DFT results

When GdFeO3 (Pnma) is measured, the band gap is 2.18 eV (powder, UV-vis diffuse reflectance). At the PBE+D3 level, gadolinium orthoferrite (GdFeO3) shows a theoretical E_gap of 0.57 eV. At the optB88-vdW level, ErPdSb (space group #216) shows a volume per atom of 23.4 Å3/atom. According to rev-vdW-DF2, Na2MnGe2Se6 (space group #140) has a local spin moment on Mn of 4.09 μB. Measurements on LiSrBO3 (P21/c) find a = 6.476, b = 6.684 Å (diffraction, on the paper's own axes). According to r2SCANh, LiSrBO3 (space group #14) has an a of 6.476 Å, a unit cell dimension b of 6.682 Å, a c-axis lattice parameter of 7.677 Å and a β of 122.74 °. When Bi2Se3 (R-3m) is measured, a = 4.14, c = 28.6 Å (Sb2Te3 type). At the PBE level, rhombohedral Bi2Se3 (space group R-3m) shows an a of 4.190 Å and a c-axis lattice parameter of 31.489 Å. Experimentally, ScAg (Pm-3m) has a volume of 19.86 Å³/atom (diffraction). According to MACE-MPA-0 (a learned potential that was trained on PBE), at its own relaxed structure and not DFT's, B2 ScAg (space group Pm-3m) has a volume per atom of 20.4 Å3/atom. Experimentally, HoPt2 (Fd-3m) has a = 7.591 Å (diffraction). According to revPBE+D3, HoPt2 (space group #227) has an a of 7.557 Å. When ZnO (P63mc) is measured, the zone-centre LO phonon is 583 cm⁻¹ (wurtzite, E1, bulk sample, Raman spectroscopy). According to PBEsol, wurtzite ZnO (space group P63mc) (remark: the highest of several in any direction) has a LO phonon frequency at Γ of 537 1/cm.